Crystal; Space group; System; Theory; Remark; Result; measured
Zn5Pd4Sr2; Fmmm; -; DFT (LDA); -; DOS near EF (about ±0.4 eV) 0.355 states/eV per atom; -
Sn2CoMg6; P-62m; aluminum incorporated on the magnesium sublattice (13-fold site), substituted fraction x = 1/18; DFT (r2SCAN); -; DOS near EF (about ±0.4 eV) 0.404 states/eV per atom; -
VCo3Ni3; P63/m; -; DFT (LDA); -; "DOS near EF (about ±0.4 eV) 1.019 states/eV per atom; spin polarization near EF -35.81 %; maximum site-projected spin moment 1.586 Bohr magnetons"; -
Ti2Al3; Fmmm; -; MVS; -; DOS near EF (about ±0.4 eV) 0.636 states/eV per atom; -
In2GeSTe2; I4mm; -; HSE12s; -; DOS near EF (about ±0.4 eV) 0.368 states/eV per atom; -
Ti2VB2; P4/mbm; neutral Ti-on-V antisite, 30-atom cell; DFT (LDA); -; DOS near EF (about ±0.4 eV) 0.907 states/eV per atom; -
Ag5Pd7; Pmm2; -; DFT (PBEsol); -; DOS near EF (about ±0.4 eV) 0.832 states/eV per atom; -
GaFeMo; P-62m; vanadium incorporated on the molybdenum sublattice, substituted fraction x = 1/9; DFT (r2SCAN); doubtful: the average over energy may be far from the value at the Fermi level itself, and can even change the other way; DOS near EF (about ±0.4 eV) 0.509 states/eV per atom; -
Sc5O2; C2/c; carbon incorporated on the oxygen sublattice, dopant: C, 12.5%; MS0; -; DOS near EF (about ±0.4 eV) 0.958 states/eV per atom; -
RhFeMnSi; F-43m; -; DFT (r2SCAN); -; "DOS near EF (about ±0.4 eV) 0.598 states/eV per atom; spin polarization near EF 74.60 %; maximum site-projected spin moment 3.221 Bohr magnetons"; -
MnAcOTe2; C2/m; neutral oxygen vacancy, 30-atom supercell; DFT (PBEsol); not the ground state; "DOS near EF (about ±0.4 eV) 0.386 states/eV per atom; spin polarization near EF 8.77 %; net spin magnetic moment per cell 24.66 Bohr magnetons; maximum site-projected spin moment 3.826 Bohr magnetons"; -
samarium(III) nitride; Fm-3m; -; DFT (LDA); -; "DOS near EF (about ±0.4 eV) 3.709 states/eV per atom; spin polarization near EF 99.53 %; maximum site-projected spin moment 5.150 Bohr magnetons"; ordered moment 0.035 μB (for Sm)
Sn6Pt5Mg4; Cm; neutral magnesium-on-platinum antisite defect (site 4 of 5), 45-atom supercell; hybrid DFT (HSE06); -; DOS near EF (about ±0.4 eV) 0.324 states/eV per atom; -
InB3P4; P-4m2; Se substituting for P (next to 4 B), 25% Se; MS2; -; DOS near EF (about ±0.4 eV) 0.309 states/eV per atom; -
PtIr2Sc4; R-3m; -; MS2; -; DOS near EF (about ±0.4 eV) 0.505 states/eV per atom; -
Y4FeGa12; Im-3m; neutral Ga vacancy (5-fold site), 34-atom cell; DFT (r2SCAN); -; "DOS near EF (about ±0.4 eV) 0.332 states/eV per atom; spin polarization near EF -12.96 %; maximum site-projected spin moment 2.664 Bohr magnetons"; -
BiCuCa; P6_3mc; -; DFT (r2SCAN); doubtful: it relaxed to a cell whose proportions differ from the given one's by over 8%; DOS near EF (about ±0.4 eV) 0.149 states/eV per atom; -
Ge9C; Cm; neutral H interstitial, 30-atom cell; DFT (LDA); -; DOS near EF (about ±0.4 eV) 0.122 states/eV per atom; -
SnGe2Si5; P3m1; neutral tin vacancy (next to 3 Ge and 1 Si), 48-atom supercell; DFT (r2SCAN); -; DOS near EF (about ±0.4 eV) 0.134 states/eV per atom; -
Sc2Ge2Te5; R3m; antimony incorporated on the tellurium sublattice (site 4 of 5), substituted fraction x = 1/20; DFT (LDA); -; DOS near EF (about ±0.4 eV) 0.224 states/eV per atom; -
RuRhCo; P3m1; -; BEEF-vdW; -; "DOS near EF (about ±0.4 eV) 1.309 states/eV per atom; spin polarization near EF -10.92 %; maximum site-projected spin moment 1.499 Bohr magnetons"; -
plumbic oxide; Pnma; -; DFT (LDA); -; DOS near EF (about ±0.4 eV) 0.533 states/eV per atom; -
Si4C; Imm2; neutral copper interstitial, 30-atom supercell; OFR2; -; DOS near EF (about ±0.4 eV) 0.125 states/eV per atom; -
Ga2MgCa5; Fmmm; neutral gallium vacancy, 32-atom supercell; DFT (PBEsol); -; DOS near EF (about ±0.4 eV) 0.901 states/eV per atom; -